With r2SCAN+rVV10, we obtain for ScCl3 (space group R-3) a static permittivity of 6.5.
With r2SCAN+rVV10, we obtain for LaI<sub>2</sub>Br (space group Cmcm) a static permittivity of 8.7.
Calculations on mercury diiodate (space group P3) with DFT-PBEsol yield a static permittivity of 11.9.
With r2SCAN+rVV10, we obtain for niobium dioxychloride (space group P2<sub>1</sub>/m) a static permittivity of 20.8.
With DFT-r2SCAN, we obtain for Cs2TiF6 (space group P-3m1) a static permittivity of 7.1.
With r2SCAN+rVV10, we obtain for Ra2SrCl6 (space group P-3m1) a static permittivity of 7.1.
Calculations on the titanium molybdenum ruthenium arsenide TiMoRu<sub>2</sub>As<sub>2</sub> (space group R3m) with DFT-r2SCAN yield a static permittivity of 41.5.
Calculations on K<sub>3</sub>NbTe<sub>3</sub>Se (space group Pnma) with r2SCAN+rVV10 yield a static permittivity of 8.5.
Calculations on the lithium magnesium hydride LiMgH<sub>3</sub> (space group Pna2<sub>1</sub>) with DFT-r2SCAN yield a static permittivity of 13.3.
Calculations on the cesium sodium platinum phosphide CsNaPtP<sub>2</sub> (space group Cmcm) with r2SCAN+rVV10 yield a static permittivity of 14.1.
Calculations on scandium sesquiselenide (space group Immm) with DFT-r2SCAN yield a static permittivity of 20.5.
With DFT-r2SCAN, we obtain for Li<sub>4</sub>(BH<sub>4</sub>)(NH<sub>2</sub>)<sub>3</sub> (space group I2<sub>1</sub>3) a static permittivity of 5.7.
Calculations on the calcium beryllium chloride CaBe<sub>2</sub>Cl<sub>6</sub> (space group C2/c) with r2SCAN+rVV10 yield a static permittivity of 5.4.
With r2SCAN+rVV10, we obtain for Ta<sub>3</sub>O<sub>7</sub>F (space group Cmm2) a static permittivity of 62.1.
With DFT-r2SCAN, we obtain for BeTh(BO<sub>3</sub>)<sub>2</sub> (space group C2/c) a static permittivity of 12.1.
With r2SCAN+rVV10, we obtain for CsHfIO<sub>6</sub> (space group P2/c) a static permittivity of 15.2.
Calculations on the sodium palladium telluride Na<sub>2</sub>PdTe<sub>2</sub> (space group Cmc2<sub>1</sub>) with DFT-r2SCAN yield a static permittivity of 15.3.
With r2SCAN+rVV10, we obtain for the osmium germanide Os<sub>2</sub>Ge<sub>3</sub> (space group Pbcn) a static permittivity of 58.3.
With DFT-r2SCAN, we obtain for zirconium pyrovanadate (space group R-3) a static permittivity of 14.0. When ZrV2O7 (Pa-3) is measured, the static permittivity is 15.8 (298 K, above 10 MHz, ceramic with some porosity).
Calculations on PbYO2Cl (space group I4mm) with DFT-r2SCAN yield a static permittivity of 24.8.
With DFT-r2SCAN, we obtain for Na<sub>2</sub>BaUOS<sub>4</sub> (space group Pm) a static permittivity of 24.1.
With DFT-r2SCAN, we obtain for LiLa<sub>2</sub>SbO<sub>6</sub> (space group P2<sub>1</sub>/c) a static permittivity of 21.4.
With r2SCAN+rVV10, we obtain for CdP2 (space group Pna21) a static permittivity of 10.5.
Calculations on potassium ethanedioate (space group Cmmm) with DFT-r2SCAN yield a static permittivity of 5.5.
Calculations on AlSeBr (space group Pmn2<sub>1</sub>) with r2SCAN+D4 yield a static permittivity of 5.9.
Calculations on zuktamrurite (iron diphosphide) with DFT-PBEsol yield a static permittivity of 36.6.
With DFT-r2SCAN, we obtain for cubic boron monoarsenide a static permittivity of 9.4.
Calculations on rhombohedral BiI3 (space group R-3) with r2SCAN+rVV10 yield a static permittivity of 12.7. Experimentally, BiI3 (R-3) has a static permittivity of 8.6 (along c).
With r2SCAN+rVV10, we obtain for the potassium zinc scandium selenide KZnScSe<sub>3</sub> (space group P2<sub>1</sub>/m) a static permittivity of 12.2.
Calculations on Na<sub>2</sub>(BF<sub>4</sub>)F (space group I4<sub>1</sub>/amd) with r2SCAN+rVV10 yield a static permittivity of 3.8.
Calculations on the barium platinum sulfide Ba<sub>4</sub>PtS<sub>3</sub> (space group Pm-3m) with DFT-r2SCAN yield a static permittivity of 14.6.
Calculations on VO2F (space group Cc) with r2SCAN+rVV10 yield a static permittivity of 36.0.